Computed values

MACE-MPA-0 (machine-learned potential) run on S7SeV2Zr2 in Cm finished: bulk modulus = 37 GPa
r2SCAN run on Ag3CdIn4La4Mg4 in P-43m finished: density of states within about 0.4 eV of the Fermi level = 0.379 states/eV per atom, shear modulus (Hill average) = 16.69 GPa, Young's modulus (Hill average) = 45.51 GPa, elastic constant C11 = 69.48 GPa, elastic constant C12 = 48.70 GPa, elastic constant C44 = 22.93 GPa
HSE06 run on MgPt6Zn in Fm-3m, under biaxial strain of -2.4% in the (111) plane, other dimensions fixed finished: density of states within about 0.2 eV of the Fermi level = 0.652 states/eV per atom, energy relative to the unstrained cell = 29.95 meV/atom, mean in-plane stress, positive in tension = -14.68 GPa
PBEsol run on cubic FeO3Sr, 120° spiral spin structure finished: largest spin moment on one atom = 2.791 μB, energy relative to the parallel start = 203.6 meV per Fe atom, density of states within about 0.4 eV of the Fermi level = 0.360 states/eV per atom; vs observed: FeO3Sr (perovskite, Pm-3m): ordered moment = 2.7 μB (for Fe, 77 K, helical spin structure)
SCAN run on B4GaN3P2 in R3m (remark: doubtful: it includes the strain energy of another functional's geometry) finished: formation energy = -0.42 eV per atom
PBEsol run on BaO9Sr2Ti3 in P4/mmm, under biaxial strain of +3% in the (100) plane, other dimensions fixed (remark: without LO-TO splitting) finished: highest zone-center phonon = 671 cm⁻¹
HSE06 run on GeLi2RaSe4 in I-42m, -2.4% [100] uniaxial strain finished: electron effective mass = 0.40 electron masses
r2SCAN+rVV10 run on GaO2Ta in R-3m finished: density of states within about 0.2 eV of the Fermi level = 0.329 states/eV per atom, mean Fermi velocity = 6.939 10⁵ m/s
PBEsol+DMFT run on B4FeNi3 in Pmm2 finished: computed band gap = 0.00 eV
SevenNet-l3i5+D3(BJ) (machine-learned potential) run on CdF2 in Pnma finished: volume = 12.5 Å³ per atom; vs observed: CdF2 (Fm-3m): volume = 13.03 Å³/atom (diffraction)
HSEsol run on Al2Mn3Sn in Cmmm finished: magnetic moment = 1.63 μB per atom
SevenNet-l3i5 (machine-learned potential) run on Co4N3 in I4/mmm finished: lowest optical phonon at the zone centre (negative if imaginary) = -205.2 cm⁻¹
r2SCAN run on MoNi in Pm-3m (remark: doubtful: the cell is unstable against strain in DFT) finished: elastic constant C11 = 124.0 GPa, elastic constant C12 = 313.8 GPa, elastic constant C44 = 75.25 GPa
TPSS run on BiPd2Y in P4/mmm, P4/mmm site ordering, fraction of unlike pairs = 67% (remark: doubtful) finished: density of states within about 0.4 eV of the Fermi level = 0.512 states/eV per atom
optB86b-vdW run on β-Cr2N in P-31m, -2.4% uniaxial strain along [0001] finished: density of states within about 0.2 eV of the Fermi level = 1.019 states/eV per atom
r2SCAN+rVV10 run on HfMg2N4Ti in P1 (remark: doubtful: it includes the strain energy of another functional's geometry) finished: energy relative to the P2/m order = -4.571 meV/atom
r2SCAN+D3(BJ) run on C18H14O2Se2 in P-1 (remark: doubtful) finished: electron effective mass = 1.18 electron masses
LDA run on CsH8Pd2Rb3 in P-4, P = 1 GPa finished: electron effective mass = 1.01 electron masses
r2SCAN run on MoCo2Ni in I-4m2 finished: volume = 11.7 Å³ per atom
r2SCAN run on minium (O4Pb3), under uniaxial strain of -3.6% in the [110] direction, other dimensions fixed finished: hole mass (harmonic mean over directions) = 1.025 m_e, energy relative to the unstrained cell = 7.140 meV/atom, uniaxial stress, positive in tension = -3.144 GPa
MACE-MPA-0 (machine-learned potential) run on O3Sc2Ti in P-3m1 finished: volume = 10.9 Å³ per atom
rev-vdW-DF2 run on Ba5Ga5Sn in P-6m2 finished: density of states within about 0.4 eV of the Fermi level = 0.437 states/eV per atom
PBEsol run on HfNTi4 in C2/c finished: density of states within about 0.4 eV of the Fermi level = 0.942 states/eV per atom
r2SCAN run on Mo4Ir2PtAg in Pmm2, +2.25% biaxial strain in the (001) plane finished: density of states within about 0.2 eV of the Fermi level = 0.567 states/eV per atom, energy relative to the unstrained cell = 25.71 meV/atom, mean in-plane stress, positive in tension = 11.79 GPa
r2SCAN run on Ag3F7Ge in R3m, lattice parameters set to Ag3TiF7 values finished: electron effective mass = 0.47 electron masses
PBEsol+DMFT run on A15 AlV3 finished: largest lasting moment of a d shell in the paramagnet = 0.466 μB, largest instantaneous moment of a d shell = 1.945 μB, mass enhancement of the quasiparticles = 1.414
PBEsol run on GeSi in P-6m2, under biaxial strain of +0.75% in the (10-10) plane finished: volume = 21.7 Å³ per atom
optB88-vdW run on B2BiKO6 in R-3 finished: volume = 13.8 Å³ per atom
PBEsol run on Pd4PtS in C2/m finished: mean distance from the S site to its 12 nearest neighbours = 2.745 Å
r2SCAN run on Hf2N in I4_1/amd, +1.6% [110] uniaxial strain finished: density of states within about 0.2 eV of the Fermi level = 0.414 states/eV per atom, energy relative to the unstrained cell = 2.728 meV/atom, uniaxial stress, positive in tension = 3.607 GPa
MACE-MPA-0 (machine-learned potential) run on TbInS2 in R-3m finished: volume = 26.5 Å³ per atom
LDA run on ClH2LiO in Pmma finished: bulk modulus = 38 GPa